Computed values

Task: estimate the LDA result for Zn24S23 (space group Pm).
Answer: atomic volume 18.5 A^3/atom

Q: What does r2SCAN+rVV10 give for LiAsTeO6 (space group P4_2nm)?
A: The atomic volume is 9.7 A^3/atom.

Task: estimate the r2SCAN result for RhZr4Te8 (space group P-3m1).
Answer: atomic volume 28.0 A^3/atom

Q: What does r2SCAN give for Na6LiAl3Ge2O12 (space group P2/m)?
A: The atomic volume is 9.6 A^3/atom.

Q: What does revTPSS give for Au2Nb4N3 (space group R-3m)?
A: The atomic volume is 12.9 A^3/atom.

Q: What does r2SCAN give for Hf2ZrNbWC5 (space group R3m)?
A: The atomic volume is 11.8 A^3/atom.

Q: What does r2SCAN+rVV10 give for K2Y2Zr3Pt4Sn3Te4 (space group I-4m2)?
A: The atomic volume is 26.7 A^3/atom.

Q: What does r2SCAN+D3 give for TiS3 (space group P21/m)?
A: The atomic volume is 18.4 A^3/atom.
Measurements on it find a volume of 18.12 Å³/atom (293 K, diffraction).

Task: estimate the r2SCAN result for Hf7Ti2Tl6 (space group P-3c1).
Answer: atomic volume 23.4 A^3/atom

Task: estimate the r2SCAN result for Er3As5O12 (space group P1).
Answer: atomic volume 14.4 A^3/atom

Task: estimate the r2SCAN result for Ni2Th7O12 (space group P-3m1).
Answer: atomic volume 15.2 A^3/atom

Task: estimate the r2SCAN result for MgCoGa2 (space group Pnma).
Answer: atomic volume 15.1 A^3/atom